Formula; Space group; Case; Method; Result; experiment
cubic perovskite barium zirconium oxide; -; uniaxially strained by +1.6% along [111]; DFT (LDA); "lattice parameter a 4.171 Å; ρ_calc 6.330 g/cm³; nearest-neighbor distance averaged over all atoms 2.254 Å; shortest bond length from Zr to its first coordination sphere 2.085 Å; maximum first-shell bond length around zirconium 2.085 Å; mean strain normal to the load axis -0.444 %"; "unstrained BaZrO3 (cubic perovskite, Pm-3m): a = 4.19 Å (295 K, powder XRD); unstrained BaZrO3 (perovskite type, Pm-3m): density 6.232 g/cm³ (X-ray cell volume)"
gamma-NOTa; -; uniaxially strained by +1.5% along [010]; DFT-PBEsol; "lattice parameter a 12.97 Å; unit-cell edge length b 3.924 Å; c 6.681 Å; ρ_calc 8.643 g/cm³; nearest-neighbor distance averaged over all atoms 1.953 Å; shortest bond length from N to its first coordination sphere 1.917 Å"; NOTa (C2/m): a = 12.931, b = 3.874, c = 6.698 Å (powder X-ray diffraction, on the paper's own axes)
rhombohedral Cr6NaO13Ti2; No. 148; -; PBE+U; "lattice parameter a 7.849 Å; c 14.10 Å"; -
orthorhombic ordered Hf0.5Ti0.5VO4; No. 35; under biaxial strain of +2% in the (010) plane; DFT-r2SCAN; "lattice parameter a 6.617 Å; unit-cell edge length b 6.502 Å; c 6.116 Å; ρ_calc 5.757 g/cm³; nearest-neighbor distance averaged over all atoms 1.955 Å; shortest bond length from V to its first coordination sphere 1.924 Å"; -
MgCo6Ge3Si3; P-6m2; at 6 GPa; DFT-PBE; "lattice parameter a 4.941 Å; c 7.489 Å; ρ_calc 7.133 g/cm³; nearest-neighbor distance averaged over all atoms 2.363 Å; shortest bond length from Mg to its first coordination sphere 2.528 Å; maximum first-shell bond length around magnesium 2.528 Å"; -
Ta3S2; Aem2; +3% biaxial strain in the (100) plane; DFT-PBE; "lattice parameter a 7.424 Å; unit-cell edge length b 17.91 Å; c 5.817 Å; ρ_calc 10.42 g/cm³; nearest-neighbor distance averaged over all atoms 2.508 Å; shortest bond length from S to its first coordination sphere 2.439 Å"; Ta3S2 (Aem2): a = 7.478, b = 17.222, c = 5.605 Å (diffraction, on the paper's own axes)
TmCoZn2As3; Pnma; -; DFT-PBE; "lattice parameter a 11.89 Å; unit-cell edge length b 3.836 Å; c 11.32 Å"; -
orthorhombic Ba3HfO9Ti2; No. 38; -; DFT-r2SCAN; "lattice parameter a 4.069 Å; unit-cell edge length b 17.18 Å; c 5.729 Å; ρ_calc 6.885 g/cm³; nearest-neighbor distance averaged over all atoms 2.146 Å"; -
hexagonal Hg3InNa8Pb4; No. 187; under biaxial strain of +1.5% in the (0001) plane; DFT-PBE; "lattice parameter a 5.333 Å; c 20.30 Å; ρ_calc 5.745 g/cm³; nearest-neighbor distance averaged over all atoms 3.228 Å; shortest bond length from Hg to its first coordination sphere 3.079 Å; maximum first-shell bond length around mercury 3.723 Å"; -
orthorhombic LiSScTe; No. 25; under biaxial strain of -3% in the (001) plane; DFT-PBEsol; "lattice parameter a 4.049 Å; unit-cell edge length b 4.818 Å; c 4.302 Å; ρ_calc 4.186 g/cm³; nearest-neighbor distance averaged over all atoms 2.463 Å; shortest bond length from S to its first coordination sphere 2.390 Å"; -
In2Ga3AlAs6; P3m1; -0.5% biaxial strain in the (0001) plane; DFT-PBEsol; "lattice parameter a 4.085 Å; c 20.23 Å; ρ_calc 5.198 g/cm³; nearest-neighbor distance averaged over all atoms 2.476 Å; shortest bond length from As to its first coordination sphere 2.442 Å; maximum first-shell bond length around arsenic 2.626 Å"; -
hexagonal Al2BGaN4; No. 187; at p = 3 GPa; PBE+D3(BJ); "lattice parameter a 3.041 Å; c 11.12 Å; ρ_calc 3.553 g/cm³; nearest-neighbor distance averaged over all atoms 1.756 Å; shortest bond length from Al to its first coordination sphere 1.756 Å; maximum first-shell bond length around aluminum 1.756 Å"; -
RhCo; R-3m; -0.8% uniaxial strain along [0001]; DFT-PBEsol; "lattice parameter a 2.607 Å; c 12.38 Å; ρ_calc 11.06 g/cm³; nearest-neighbor distance averaged over all atoms 2.554 Å; shortest bond length from Co to its first coordination sphere 2.554 Å; maximum first-shell bond length around cobalt 2.607 Å"; -
orthorhombic Cd7S3Se2Te2; No. 44; -; DFT-PBE; "lattice parameter a 4.390 Å; unit-cell edge length b 30.82 Å; c 6.178 Å; ρ_calc 5.149 g/cm³; nearest-neighbor distance averaged over all atoms 2.641 Å"; -
Pd3In2AlI2; I-4m2; -; PBE+D3(BJ); "lattice parameter a 3.884 Å; c 23.96 Å; ρ_calc 7.625 g/cm³; nearest-neighbor distance averaged over all atoms 2.821 Å"; -
IrCo2Al; Immm; -1.5% uniaxial strain along [100]; DFT-PBEsol; "lattice parameter a 2.790 Å; unit-cell edge length b 4.121 Å; c 8.367 Å; ρ_calc 11.64 g/cm³; nearest-neighbor distance averaged over all atoms 2.463 Å; shortest bond length from Al to its first coordination sphere 2.455 Å"; -